Calculated properties

MACE-MPA-0 (machine-learned potential) gives a neutral Ni vacancy (V_Ni) in NiAg2Zn5 (I4/mmm) (32-atom host supercell, chemical potentials taken from the elemental phases) (remark: doubtful: it relaxed to a cell whose proportions differ from the given one's by over 8%) a formation enthalpy of 0.77 eV.

r2SCAN meta-GGA predicts that the (110) facet of CdSn3Te4 (P4/mmm) (6.2 Å thick film) has an electron work function of 4.13 eV.

r2SCAN meta-GGA predicts that a neutral O self-interstitial (O_i) in BaOsFeO6 (P312) (simulation box of 27 atoms) has an electronic DOS in a window of about ±0.4 eV centered on the Fermi energy of 0.319 states/eV per atom, a spin polarization near the Fermi level of -44.07 %, a cell spin magnetic moment of 7.998 μB and a largest on-site spin moment of 1.545 μB.

MACE-MPA-0 (machine-learned potential) predicts that Ba2SrBi2 (P-3m1) has an E_form of -0.88 eV/atom.

r2SCAN+SOC gives a Tl substitutional on Al (Tl_Al) in Ni4AlGe (Pmc21) (on 1 of 4 sublattice sites) an electronic DOS in a window of about ±0.4 eV centered on the Fermi energy of 0.534 states/eV per atom.

rMS-RPBEl predicts that a Nb substitutional on Ta (Nb_Ta) (site 1 of 3) in Ta3Si5C8 (P3m1) (16.7% Nb substitution) has an electronic DOS in a window of about ±0.4 eV centered on the Fermi energy of 0.305 states/eV per atom.

DFT (PBEsol) gives a film with its surfaces parallel to the (10-10) planes of HfAgZn (slab thickness of about 13 Å, surface indexed in the ordered cell) an electron work function of 4.22 eV.

MS-B86bl gives Nb2Mo2O9N (Imma) (far configuration) (remark: doubtful: it includes the strain energy of another functional's geometry) a pairwise interaction energy ΔE_int (positive = repulsive) of -0.084 eV.

HSE06 hybrid DFT gives the (010) surface of SrYCuS3 (P21/m) (7.7 Å film) a theoretical minimum direct energy gap of 2.849 eV.

r2SCAN meta-GGA predicts that a neutral Pt vacancy (V_Pt) (4-fold site) in Ca2Pt3NiSi4 (P-4m2) (30-atom host supercell, chemical potentials taken from the elemental phases) has a formation enthalpy of 2.65 eV.

r2SCAN meta-GGA predicts that Zr3Rh2PdAl2In (Amm2) has an average volume per atom of 17.9 Å³/atom.

PET-OMat-S (machine-learned potential) predicts that the (100) facet of SrCo2N2 (I4/mcm) (9.0 Å thick film) has an E_surf of 1.84 J/m².

r2SCAN meta-GGA gives the (10-10) facet of BaMgAu2Zn2 (P-3m1) (11.7 Å thick film) an electron work function of 3.96 eV.

DFT (PBEsol) predicts that the (11-20) facet of CoNi3Cu3 (R3m) (4.9 Å thick film) has an E_surf of 2.43 J/m².

PET-OMat-S (machine-learned potential) predicts that a neutral Pd vacancy (site 3 of 5) in NbMnPd14 (P4/mmm) (32-atom cell, from the pure elements) has a formation enthalpy of 1.53 eV.

HSE06+D3(BJ) predicts that Ta2WVS8 (Pmm2) has an electronic DOS in a window of about ±0.4 eV centered on the Fermi energy of 0.140 states/eV per atom and a largest on-site spin moment of 1.484 μB.

MACE-MPA-0 (machine-learned potential) gives the neutral H interstitial (H_i) in HfTaSnSe6 (Cm) (27-atom host supercell, chemical potentials taken from the elemental phases) (remark: doubtful: it includes the strain energy of another functional's geometry) a formation enthalpy of 0.43 eV.

SevenNet-0 (machine-learned potential) gives a neutral Sc-on-Zn antisite defect (Sc_Zn) in MgSc2Zn (P4/mmm) (32-atom host supercell, chemical potentials taken from the elemental phases) a formation enthalpy of 0.97 eV.

r2SCAN meta-GGA predicts that a Hf substitutional on Ca (Hf_Ca) in Ca2Pt7GaSi3 (I-4m2) (on 1 of 4 sublattice sites) has a substitutional energy of 0.75 eV.

r2SCAN+rVV10 gives the (001) facet of Mn3P (Cmcm) (6.9 Å thick film) (remark: not the ground state) a theoretical electronic band gap of 0.00 eV. Experiment gives bulk Mn3P (I-4) a band gap of 0 eV (a metal, no gap).

PET-OMAD-S+D3(BJ) (machine-learned potential) predicts that InGa2B2P5 (R3m) has a B0 of 97 GPa.

DFT (PBEsol) gives the (010) surface of GaO (Immm) (9.9 Å film) a theoretical electronic band gap of 2.00 eV.

r2SCAN+D3(BJ) gives a free-standing 2D crystal of Hf2TaSe6 (R-3) (1L) an E_form of -1.21 eV/atom.

r2SCAN meta-GGA predicts that Hf3Zr2C5 (I4/mmm) has an average volume per atom of 12.7 Å³/atom.

PET-OMat-S (machine-learned potential) predicts that a neutral Pu vacancy (V_Pu) in PuO (R-3m) (28-site supercell, μ_Pu at the Pu-rich limit) (remark: doubtful) has a formation enthalpy of 0.81 eV.

DFT (PBEsol) predicts that a neutral Si-on-Rh antisite defect (Si_Rh) in TiRh2Si (I4/mmm) (simulation box of 32 atoms) has an electronic DOS in a window of about ±0.4 eV centered on the Fermi energy of 0.527 states/eV per atom.

DFT (PBEsol) predicts that Ta8Pb (I4/mmm) has a theoretical electronic band gap of 0.00 eV.

SevenNet-l3i5 (machine-learned potential) gives a neutral Ni-on-Pt antisite defect (Ni_Pt) in W6PtNi (P4/mmm) (32-atom host supercell, chemical potentials taken from the elemental phases) a formation enthalpy of 0.59 eV.

r2SCAN+D3(BJ) gives a free-standing 2D crystal of PtSe2Br2 (C2/m) (2 ML) a VBM depth below vacuum of 6.27 eV.

r2SCAN meta-GGA predicts that a film with its surfaces parallel to the (110) planes of TiTaMnIr (roughly 9 Å in thickness, outermost Ir sites occupied by Pd) has a theoretical electronic band gap of 0.00 eV.

MACE-MPA-0 (machine-learned potential) predicts that MnSn4Te5 (I4) has an average volume per atom of 31.2 Å³/atom.

PET-OMat-S (machine-learned potential) gives a neutral Na vacancy in NaMoCl6 (R-3) (32-atom cell, from the pure elements) a formation enthalpy of 2.96 eV.